Simulation summary

white tin (Sn), -1.2% uniaxial strain along [001] by PBEsol -> calculated band gap 0.00 eV [lab value: unstrained Sn (I41/amd): band gap 0 eV (a metal, no gap)]
FeC6Si2N6 (space group P-3m1) by optB88-vdW -> calculated band gap 3.01 eV
BaLuTe2F (space group P4/mmm) by DD-PBE0 -> calculated band gap 1.59 eV
HfTi2S4Se2 (space group P-3m1) by HSEsol -> calculated band gap 0.41 eV
IrNi5 (space group C2/m), +1.6% uniaxial strain along [001], other dimensions held by r2SCAN -> calculated band gap 0.00 eV
Mg6SnSSe6 (space group R3m) by HSE06 -> calculated band gap 1.47 eV
NbPt3 (space group P21/m), at 10 GPa by PBEsol -> calculated band gap 0.00 eV
Ti2Ni4AlGa (space group P4/mmm) by HSE06 (remark: doubtful: it relaxed to a cell whose proportions differ from the given one's by over 8%) -> calculated band gap 0.00 eV
Ba2CuO2Cl2 (space group I4/mmm), on the lattice of Sr2CuO2Cl2 by GAM -> calculated band gap 0.00 eV
MgScPt4Ga2 (space group Amm2) by MGGAC -> calculated band gap 0.00 eV
cubic Pb2ScNbO6 (space group Fm-3m) by LDA -> calculated band gap 2.49 eV [lab value: Pb2ScNbO6 (alloy, Pm-3m): band gap 3.2 eV (optical absorption edge)]
In4GaN5 (space group I-4) by rev-vdW-DF2 -> calculated band gap 0.00 eV [lab value: Ga0.2In0.8N (alloy, P63mc): band gap 0.98 eV (film, 10 K, photoluminescence)]
Ta3SBr7 (space group Cm), +1.5% uniaxial strain along [010] by HSE06+D3(BJ) -> calculated band gap 1.59 eV
C8H4N2S2 (space group P21/c) by r2SCAN+rVV10 -> calculated band gap 3.19 eV
AgPdSn (space group F-43m), on the lattice of AgAuSn by M06-SX -> calculated band gap 0.00 eV
Ti2VSi3 (space group Amm2), -1% biaxial strain in the (010) plane by LAK -> calculated band gap 0.00 eV